Simulation summary

1. wurtz-kesterite Li2ZnSnSe4: r²SCAN cell volume per atom 24.9 Å^3/atom [expt.: volume 24.45 Å³/atom (296 K, diffraction)]
2. C14H6Cl2F4N6 (P21/c): r²SCAN+rVV10 cell volume per atom 11.1 Å^3/atom
3. TiPd4Au3 (I4/mmm, tetragonal): r²SCAN cell volume per atom 15.8 Å^3/atom
4. Cs2KPuBr6 (Fm-3m, cubic): r²SCAN+U cell volume per atom 42.5 Å^3/atom
5. Ca5Pt4 (C2/m): r²SCAN cell volume per atom 23.9 Å^3/atom
6. RbAgZrTe2S (P2_1/m, monoclinic): r²SCAN+rVV10 cell volume per atom 28.8 Å^3/atom
7. ScW2Mo8 (C2/m, monoclinic): r²SCAN cell volume per atom 16.0 Å^3/atom
8. Y2Ni2Ag (P4/mbm, tetragonal): r²SCAN cell volume per atom 19.2 Å^3/atom
9. Zr3TaN4 (R-3m, rhombohedral): r²SCAN cell volume per atom 11.7 Å^3/atom
10. La5Rh3Al2 (I2_13, cubic): r²SCAN cell volume per atom 25.2 Å^3/atom
11. CaMg6In4 (P-6m2, hexagonal): r²SCAN cell volume per atom 24.9 Å^3/atom
12. CeNiGa6 (P4/mmm): r²SCAN cell volume per atom 17.7 Å^3/atom